Computed values

NaSb3O4Cl2 (Amm2) was studied in derived from AMSET without the carriers' screening of phonons (r2SCAN's bands fitted to HSE06's, with spin-orbit coupling), and from the phonons' Boltzmann equation (r2SCAN+rVV10), where its peak figure of merit with electrons at 300 K for the calculated lattice equals 0.0132. L12 Ni3Cu was studied in Meep, on r2SCAN, where its wire-grid extinction ratio at 193 nm equals 13.5 dB and its wire-grid transmittance at 193 nm equals 27 %. Within r2SCAN0, Y3GaO6 (Cmc2_1) is found to have a computed band gap of 6.65 eV. Experimentally, it has a band gap of 5.49 eV (powder, UV-visible absorption). Within Boltzmann equation in the hybrid HSE06, with Sn's mass set to 72.6, ilmenite-type CaSnO3 (temperature: 300, mass of: Sn, mass: 72.6) is found to have a mean lattice thermal conductivity at 300 K by the Boltzmann equation in HSE06, with one element's mass changed of 12.30 W/(m K), a lattice thermal conductivity in its best direction at 300 K by the Boltzmann equation in HSE06, with one element's mass changed of 13.65 W/(m K), a lattice thermal conductivity in its worst direction at 300 K by the Boltzmann equation in HSE06, with one element's mass changed of 9.59 W/(m K), a ratio of the best direction's lattice thermal conductivity to the worst's at 300 K by the Boltzmann equation in HSE06, with one element's mass changed of 1.42, a mean lattice thermal conductivity with one isotope of each element at 300 K by the Boltzmann equation in HSE06, with one element's mass changed of 12.43 W/(m K) and a mean width of the phonons, as a share of their frequency, at 300 K by the Boltzmann equation in HSE06, with one element's mass changed of 1.40 %. Within r2SCAN+U, CrZr2O6 (P-1) is found to have an energy of formation of -3.11 eV/atom. the CaOs4Sb12 skutterudite (301) surface was studied in DFT-r2SCAN, where its surface energy equals 0.98 J/m2. Within r2SCAN+rVV10, Bi2Si3O9 (P6_3/m) is found to have a net moment of 0.00 μB/atom. Cd3Ti2O7 (Cmc2_1) (temperature: 300, mass of: Cd, mass: 65.4) was studied in Boltzmann equation in r2SCAN, with Cd's mass set to 65.4, where its mean lattice thermal conductivity at 300 K by the Boltzmann equation in r2SCAN, with one element's mass changed equals 2.79 W/(m K), its lattice thermal conductivity in its best direction at 300 K by the Boltzmann equation in r2SCAN, with one element's mass changed equals 2.81 W/(m K), its lattice thermal conductivity in its worst direction at 300 K by the Boltzmann equation in r2SCAN, with one element's mass changed equals 2.76 W/(m K), its ratio of the best direction's lattice thermal conductivity to the worst's at 300 K by the Boltzmann equation in r2SCAN, with one element's mass changed equals 1.02, its mean lattice thermal conductivity with one isotope of each element at 300 K by the Boltzmann equation in r2SCAN, with one element's mass changed equals 2.80 W/(m K) and its mean width of the phonons, as a share of their frequency, at 300 K by the Boltzmann equation in r2SCAN, with one element's mass changed equals 4.43 %.